Calculations on Lu4IrAuAg2 in R-3m, No. 166 (-1.2% uniaxial strain along [0001]) with revPBE yield a density of states N(E) averaged over approximately E_F ± 0.2 eV of 0.598 states/eV per atom, a strain energy per atom of 1.064 meV atom⁻¹ and an axial stress under uniaxial loading (tensile positive) of -1.647 GPa.
Calculations on Pb2Au3Sb3O8 in R32 with TPSS yield a density of states N(E) averaged over approximately E_F ± 0.4 eV of 0.372 states/eV per atom.
Calculations on InS in P63/mmc, No. 194 (on the lattice of InSe) with PBE0 yield a calculated band gap E_g of 1.92 eV. When unstrained InS (orthorhombic, Pnnm) is measured, the band gap is 2.07 eV (4.2 K).
Calculations on Ti2CSn MAX phase with rSCAN (remark: doubtful: it includes the strain energy of another functional's geometry) yield an E_form of -0.82 eV atom⁻¹.
Calculations on Pt3Fe in P4/mmm, No. 123 (+1.2% biaxial strain in the (001) plane) with MEAM (force field) yield a V/N of 14.3 Å^3/atom. Experiment gives unstrained Pt3Fe (Pm-3m) a volume of 14.42 Å³/atom (diffraction).
Calculations on GaAlO3 in R32, No. 155 with DFT (LDA) (remark: doubtful) yield a direction-averaged hole mass m_h (harmonic mean) of 1.508 m_0.
With PBEsol+D3(BJ), we obtain for 8H-ZnS in P63mc (+1% biaxial strain in the (0001) plane) a direction-averaged hole mass m_h (harmonic mean) of 0.399 m_0. In the lab, unstrained ZnS (phase not stated) shows a hole mass of 0.57 m_e (average weighted mass).
Calculations on CdSiO3 in R-3c with RPBE yield a calculated band gap E_g of 2.31 eV. As measured, CdSiO3 (P21/c) has a band gap of 5.1 eV (powder, 10 K, synchrotron UV-VUV luminescence excitation edge).
With PET-OMAD-S+D3(BJ) (machine-learned potential), we obtain for BiSbSe2Te in C2/m, No. 12 (-2% uniaxial strain along [001]) a strain energy per atom of 1.417 meV atom⁻¹ and an axial stress under uniaxial loading (tensile positive) of -0.819 GPa.
With SevenNet-l3i5 (machine-learned potential), we obtain for L10 NiFe (+1% biaxial strain in the (001) plane) a lowest zone-centre optic mode frequency (negative when imaginary) of 188.8 1/cm.
Calculations on BN in P63/mmc, No. 194 (+2% biaxial strain in the (0001) plane, other dimensions held) with GW (G0W0 from PBE) yield a calculated band gap E_g of 5.01 eV. Measurements on unstrained BN (hexagonal, P63/mmc) find a band gap of 5.9 eV (direct).
With PBE+D3(BJ), we obtain for HfZrBr8 in P2, No. 3 (on the lattice of HfZrCl8) a calculated smallest direct gap of 2.516 eV.
Calculations on Ti12In2TlSn in P-6m2 (+2.25% uniaxial strain along [0001], other dimensions held) with DFT-PBE yield a density of states N(E) averaged over approximately E_F ± 0.4 eV of 1.224 states/eV per atom.
Calculations on defect chalcopyrite CdGa2Se4 with PET-OMAD-S (machine-learned potential) yield a VRH shear modulus G of 19.88 GPa, an E_Hill of 50.27 GPa, an elastic tensor component C11 of 52.19 GPa, an elastic tensor component C12 of 22.49 GPa, an elastic tensor component C13 of 29.56 GPa and an elastic tensor component C33 of 53.08 GPa.
Calculations on CdZnSe2 in P63mc, No. 186 (+3% biaxial strain in the (0001) plane, other dimensions held) with HSE06@PBE yield a calculated band gap E_g of 1.50 eV. Experiment gives unstrained CdZnSe2 (alloy, F-43m) a band gap of 2.1 eV (experimental value quoted from Adachi's 2009 compilation).
With r2SCAN+SOC, we obtain for AgCu2In in F-43m, No. 216 (at 4 GPa) a V/N of 14.9 Å^3/atom.